DFT results

| Compound | Space group | System | Functional | Remark | Result | expt. |
|---|---|---|---|---|---|---|
| Y2InN3 | P-3m1 | - | optB88-vdW | - | bulk elastic modulus 156 GPa | - |
| CaO | - | uniaxial strain ε = -0.8% along [111] | DFT (PBEsol) | - | CBM effective mass 0.55 mₑ | unstrained CaO (phase not stated): electron mass = 0.68 m_e (700 to 800 K, polaron, Hall mobility) |
| Hf2TaC2N | P-3m1, no. 164 | - | DFT (PBEsol) | - | bulk elastic modulus 293 GPa | - |
| Zn2STe | P-4m2, no. 115 | +3.6% (001) biaxial strain | optB86b-vdW | - | CBM effective mass 0.12 mₑ | - |
| cubic Mg2Sn | - | +1.5% (001) biaxial strain | r2SCAN meta-GGA | without LO-TO splitting | highest Γ-point phonon frequency 228 cm⁻¹ | unstrained Mg2Sn (antifluorite, Fm-3m): highest zone-centre phonon = 221 cm⁻¹ (ceramic, 300 K, Raman spectroscopy) |
| CsCl-type RuAl | - | - | PW91 | - | mean atomic volume 13.6 Å³ per atom | volume = 13.39 Å³/atom (diffraction) |
| rocksalt ZrC | Fm-3m, no. 225 | - | DFT (PBEsol) | - | lattice constant a 4.669 Å; crystallographic density Dx 6.737 g cm⁻³; average nearest-neighbour interatomic distance 2.334 Å; average distance d_avg from Zr to the 6 nearest atoms 2.334 Å | a = 4.683 Å (NaCl type, 296 K), density = 6.7 g/cm³ (theoretical density) |
| LaPt2B2C | I4/mmm, no. 139 | - | WC | - | electronic density of states near the Fermi level (within about 0.2 eV) 0.368 states/eV per atom | - |